We ran rigid-ion Morse (force field) on ordered Sn$_{0.5}$Si$_{0.5}$O$_2$ (#3) and found that its bulk modulus K is 8 GPa.

We ran PET-OMat-S (machine-learned potential) on the Co-Ni-Ag compound Co$_2$NiAg (#156) and found that its bulk modulus K is 155 GPa.

We ran PET-OMat-S (machine-learned potential) on the ruthenium cobalt nickel silicide RuCo$_2$NiSi$_8$ (#65) and found that its bulk modulus K is 159 GPa.

We ran MACE-MPA-0+D3(BJ) (machine-learned potential) on the yttrium scandium indium nitride YSc$_2$In$_3$N$_6$ (#12) and found that its bulk modulus K is 186 GPa.

When Cd$_6$S$_3$Te$_2$Se (#157) is calculated with PET-OMat-S+D3(BJ) (machine-learned potential), the bulk modulus K is 49 GPa.

When GaInSSe (#160) is calculated with PBE+D3(BJ), the bulk modulus K is 31 GPa.

When cubic germanium monotelluride (#225) is calculated with PET-MAD-S 1.6 (machine-learned potential), the bulk modulus K is 49 GPa. When GeTe (R3m) is measured, the bulk modulus is 36.7 GPa (resonant ultrasound spectroscopy at room temperature).

We ran MACE-MPA-0 (machine-learned potential) on HfNbVTiO8 (Pmmm) and found that its bulk modulus K is 192 GPa.

We ran DFT-PBEsol on ordered Cs$_{0.25}$Rb$_{0.75}$F (#221) and found that its bulk modulus K is 28 GPa.

When the Co-Ni-Al compound CoNi$_2$Al$_3$ (#11) is calculated with MEAM (force field) (remark: doubtful: it relaxed to a cell whose proportions differ from the given one's by over 8%), the bulk modulus K is 155 GPa.

When the Fe-Cu compound FeCu (#123) is calculated with DFT-PBEsol, the bulk modulus K is 170 GPa.

When the indium aluminum gallium arsenide In$_3$AlGaAs$_5$ (#8) is calculated with PET-OMAD-S+D3(BJ) (machine-learned potential), the bulk modulus K is 63 GPa.